CuFeO3 in R-3 | r2SCAN+U | G-modulus 92 GPa | modulus of elasticity 241 GPa
PtCd2In in P42/mnm | r2SCAN+rVV10 | G-modulus 37 GPa | modulus of elasticity 97 GPa
monoclinic Os3Mn7 in No. 4 | r2SCAN | G-modulus 80 GPa | modulus of elasticity 203 GPa
rhombohedral Co3Cu3Te2O12 in No. 148 | r2SCAN+U | G-modulus 69 GPa | modulus of elasticity 182 GPa
cubic nickel oxide | r2SCAN+U+rVV10 | G-modulus 110 GPa | modulus of elasticity 283 GPa [expt.: shear modulus 90.77 GPa (single crystal, 298 K), Young's modulus 231.9 GPa (single crystal, 298 K)]
Na4AgCl5 in I4/m | r2SCAN+rVV10 | G-modulus 16 GPa | modulus of elasticity 42 GPa
cubic zirconium dodecaboride in No. 225 | PBEsol | G-modulus 209 GPa | modulus of elasticity 487 GPa
orthorhombic Sc3Te in No. 63 | r2SCAN+rVV10 | G-modulus 42 GPa | modulus of elasticity 105 GPa
monoclinic V12ZnSr3O32 in No. 8 | r2SCAN+U | G-modulus 31 GPa | modulus of elasticity 79 GPa
GaAl4Sb5 in Imm2 | r2SCAN | G-modulus 33 GPa | modulus of elasticity 83 GPa
CaGd4O7 in P-1 | r2SCAN | G-modulus 51 GPa | modulus of elasticity 136 GPa
orthorhombic ZrCa2O3 in No. 71 | r2SCAN | G-modulus 94 GPa | modulus of elasticity 233 GPa